First-principles data

VCo3 in Fm-3m by r²SCAN → V/N 11.4 Å³ per atom [lab value: VCo3 (P6/mmm): volume = 11.21 Å³/atom (diffraction)]
Bi3Ga2Te3Br9 in C2/m, non-spin-polarized by r²SCAN+D4 → V/N 37.0 Å³ per atom
cobalt in P-3m1 by r²SCAN → V/N 10.7 Å³ per atom [lab value: Co (Fm-3m): volume = 11.13 Å³/atom (291 K, diffraction)]
Co7Ge in Im-3m by r²SCAN → V/N 11.3 Å³ per atom
BaGe2SeS4 in C2 by r²SCANh → V/N 26.2 Å³ per atom
EuPtN in P42/mmc by r²SCAN → V/N 17.8 Å³ per atom
LaCu4Mn3O12 in Im-3 by r²SCAN → V/N 9.9 Å³ per atom
YScS3 in Fddd by r²SCAN → V/N 23.9 Å³ per atom